| compound | space group | system | observed | functional | remark | mean atomic volume [Å³ per atom] |
|---|---|---|---|---|---|---|
| tetragonal La1 Ni2 P2 | I4/mmm | uniaxial [110] strain of +2% | unstrained La1 Ni2 P2 (I4/mmm): volume 15.47 Å³/atom (diffraction) | GGA-PBE | - | 15.6 |
| tetragonal F6 K1 Mg2 Rb1 | P4/mmm | under biaxial strain of -2.4% in the (001) plane | - | GGA-PBEsol | - | 12.6 |
| Cr2V2O7 | Ima2 | - | - | PBE+U | - | 11.1 |
| Ga2AlAs3 | P3m1 | - | - | MACE-MPA-0 (machine-learned potential) | - | 23.6 |
| cubic Ge1 Ti1 | F-43m | - | - | RPBE | - | 26.2 |
| tetragonal ordered AlAs0.5Sb0.5 | P-4m2 | uniaxial [100] strain of -1% | - | GGA-PBEsol | - | 25.8 |
| cubic BaTiO3 | Pm-3m | uniaxial [001] strain of +4.5% | unstrained BaTiO3 (Pm-3m): volume 13.61 Å³/atom (diffraction) | PBE+U | - | 13.5 |
| rhombohedral Al3 In3 O12 Sc2 | R3 | - | - | MACE-MPA-0 (machine-learned potential) | - | 11.0 |
| In2GaAl3N6 | P3m1 | - | - | PET-MAD-S 1.6 (machine-learned potential) | - | 12.2 |
| monoclinic Ge1 Pt2 Ru2 Si3 | Pm | - | - | GGA-PBE | - | 14.8 |
| trigonal ordered Sc0.5Ga0.5N | P3m1 | - | - | PET-MAD-S 1.6 (machine-learned potential) | - | 12.9 |
| rhombohedral Li2 O6 Te1 Zr1 | R3 | - | volume 10.70 Å³/atom (diffraction) | SevenNet-l3i5 (machine-learned potential) | - | 11.2 |
| tetragonal ordered LiCl0.8Br0.2 | I4/mmm | - | - | PET-OMat-S (machine-learned potential) | - | 17.9 |
| Nb3WO8 | P2/m | +1% biaxial strain in the (001) plane | - | PET-MAD-S 1.6 (machine-learned potential) | - | 11.6 |
| trigonal Be1 Cd1 Cl1 N1 | P3m1 | - | - | WC | - | 17.0 |
| monoclinic Li2 Nb1 O6 Ta1 | C2 | - | - | r²SCAN | - | 12.0 |
| hexagonal Co3 Ge2 Si1 Zr3 | P-6 | - | - | GGA-PBEsol | - | 14.8 |
| β-CuSe | - | - | CuSe (P63/mmc): volume 19.31 Å³/atom (diffraction) | r²SCAN+D3(BJ) | - | 19.2 |
| NaTlO | P63mc | - | - | r²SCAN | - | 20.0 |
| perovskite GdScO3 | - | under biaxial strain of -1% in the (001) plane | unstrained GdScO3 (Pnma): volume 12.47 Å³/atom (diffraction) | SevenNet-0 (machine-learned potential) | - | 12.7 |
| rock-salt LaP | Fm-3m | - | volume 27.18 Å³/atom (diffraction) | GGA-PBEsol | - | 26.7 |
| tetragonal Ba1 Bi1 Br1 S2 | I4mm | - | - | SevenNet-l3i5 (machine-learned potential) | doubtful: it relaxed to a cell whose proportions differ from the given one's by over 8% | 38.8 |
| tetragonal Ti1 W1 | P4/mmm | - | - | GGA-PBE | - | 16.4 |
| Gd2O2Se | P-3m1 | -3.6% uniaxial strain along [0001] | unstrained Gd2O2Se (P-3m1): volume 17.81 Å³/atom (diffraction) | MACE-MPA-0 (machine-learned potential) | - | 18.0 |